{"compound": "YSeF", "space_group": "P-6m2", "experiment": "YSeF (Pnma): volume = 21.28 Å³/atom (diffraction)", "method": "r2SCAN", "volume [Å³/atom]": 18}
{"compound": "Cd₃SSeTe", "space_group": "Imm2", "method": "rev-vdW-DF2", "hole mass (harmonic mean over directions) [m_e]": 0.117}
{"compound": "Hf₂RhPt₃", "space_group": "P4mm", "method": "r2SCAN", "remark": "without LO-TO splitting", "highest zone-center phonon frequency [cm-1]": 175}
{"compound": "ZnPt₂In", "space_group": "Pmm2", "method": "AM05", "lowest optical phonon at the zone centre (negative if imaginary) [cm⁻¹]": 47.67}
{"compound": "Sc₂AlN₃", "space_group": "Cmcm", "method": "PBEsol", "volume [Å³/atom]": 10}
{"compound": "KTlPdClBr₃", "space_group": "Pm", "method": "PBEsol", "remark": "doubtful", "mean electronic relative permittivity": 3.763, "long-wavelength refractive index (mean over directions)": 1.940}
{"compound": "TiAl3-type Pd₃In", "space_group": "I4/mmm", "system": "+2.25% axial strain in the [110] direction", "method": "optB88-vdW", "volume [Å³/atom]": 16}
{"compound": "Sc₃CoIn₂", "space_group": "P4/mmm", "method": "PET-OMat-S (machine-learned potential)", "shear modulus (Hill average) [GPa]": 43.44, "Young's modulus (Hill average) [GPa]": 110.2, "elastic constant C11 [GPa]": 129.3, "elastic constant C12 [GPa]": 48.86, "elastic constant C13 [GPa]": 61.93, "elastic constant C33 [GPa]": 110.7}